Simulation summary

Formula	Symmetry	Case	lab value	Method	Remark	Result
Ga5P3As2	C2, no. 5	-	GaP0.6As0.4 (alloy, F-43m): smallest direct gap 2.16 eV (polycrystal, 1e+17 carriers per cm³, 300 K, electroreflectance)	DD-RSH-CAM	-	calculated direct gap E_g,dir 2.257 eV
B3 MgTe	-	(111)-plane biaxial strain: -3%	unstrained MgTe (F-43m): band gap 3.5 eV (quoted in the Experimental column of Table 1)	DD-r²SCANH	-	calculated direct gap E_g,dir 3.915 eV
BaMg3Se4	P63/mmc	-	-	HSE06	-	calculated direct gap E_g,dir 2.503 eV
BaCO3	Ama2, no. 40	in the SrCO3 lattice	-	LDA	doubtful: a control may not isolate what it is meant to, or may not be quite as described	calculated direct gap E_g,dir 4.587 eV
MgCd2ZnSe4	R3m, no. 160	in the MgCd2ZnS4 lattice	-	M06-2X	-	calculated direct gap E_g,dir 4.914 eV
RbMg3ZnPAs2	Pmm2, no. 25	-	-	LDA	-	calculated direct gap E_g,dir 1.003 eV
CuHg2AlTe4	I-42m, no. 121	-	-	HSE06	-	calculated direct gap E_g,dir 0.968 eV; hole effective mass (harmonic mean over directions) 0.165 m₀
YPSe4	P-1, no. 2	at 1.5 GPa	-	TASK	-	calculated direct gap E_g,dir 2.154 eV
Cd2MgSTe2	Imm2, no. 44	-	-	GW (G0W0 from HSE06)	-	calculated direct gap E_g,dir 2.103 eV
Cu3O	P-31m, no. 162	at 3 GPa	-	HSE06	doubtful	calculated direct gap E_g,dir 0.859 eV
MgCdO2	R-3m	+2.4% biaxial strain in the (0001) plane	-	HSE06	-	calculated direct gap E_g,dir 3.260 eV
cinnabar (HgS)	P3221	-	band gap 2.0 eV (α (cinnabar, hexagonal))	revPBE0	-	calculated direct gap E_g,dir 3.061 eV
In2GaAlP4	P3m1, no. 156	at 8 GPa	-	HSE06	-	calculated direct gap E_g,dir 1.774 eV
Sr4N2BrI	R-3m, no. 166	-	-	HSE06	-	calculated direct gap E_g,dir 2.953 eV
Mg2HgZn2Te5	R3m	-	-	MVS	-	calculated direct gap E_g,dir 2.184 eV
Ga2Al2PAs3	Fmm2	-0.75% biaxial strain in the (001) plane	-	B1WC	-	calculated direct gap E_g,dir 2.141 eV